Task: estimate the rigid-ion Morse (force field) result for monoclinic Mg3MnO4 in C2/m.
Answer: bulk modulus 156 GPa

Task: estimate the SevenNet-0 (machine-learned potential) result for TaAs in I41md (on the lattice of MoAs).
Answer: bulk modulus 218 GPa

Task: estimate the MACE-MPA-0 (machine-learned potential) result for orthorhombic NbHfO4 in Cmmm.
Answer: bulk modulus 210 GPa

Task: estimate the MACE-MPA-0 (machine-learned potential) result for rhombohedral Fe2Co2Pt in R3m.
Answer: bulk modulus 184 GPa

Q: What does DFT (PBEsol) give for trigonal ordered Cd0.5Zn0.5Te in P3m1?
A: The bulk modulus is 45 GPa.

Q: What does MACE-MPA-0 (machine-learned potential) give for monoclinic Ru2FeNi in C2/m?
A: The bulk modulus is 215 GPa.

Q: What does PET-OMAD-S (machine-learned potential) give for trigonal Mg3Hg2ZnSe6 in P3m1?
A: The bulk modulus is 49 GPa.

Task: estimate the PET-OMAD-S (machine-learned potential) result for tetragonal HfTiCN in P4/mmm.
Answer: bulk modulus 253 GPa

Q: What does DFT (PBE) give for YSc2InN4 in I4/mmm?
A: The bulk modulus is 175 GPa.

Q: What does SevenNet-0 (machine-learned potential) give for monoclinic Co3Ni4Cu in P2/m?
A: The bulk modulus is 188 GPa.

Task: estimate the PET-OMat-S (machine-learned potential) result for monoclinic MnFe3 in C2/m (remark: doubtful).
Answer: bulk modulus 24 GPa

Task: estimate the DFT (PBE) result for Co in Fm-3m.
Answer: bulk modulus 211 GPa
Experiment gives Co (Fm-3m) a bulk modulus of 182 GPa (300 K).

Task: estimate the SevenNet-l3i5 (machine-learned potential) result for monoclinic CuVAsO6 in Cc.
Answer: bulk modulus 53 GPa

Task: estimate the DFT (PBE) result for Ba2CaWO6 in I4/m.
Answer: bulk modulus 111 GPa

Task: estimate the Stillinger-Weber (force field) result for trigonal ordered Cd0.75Zn0.25Te in P3m1.
Answer: bulk modulus 46 GPa

Q: What does SevenNet-l3i5 (machine-learned potential) give for hexagonal Ta2NbN3 in P-6?
A: The bulk modulus is 266 GPa.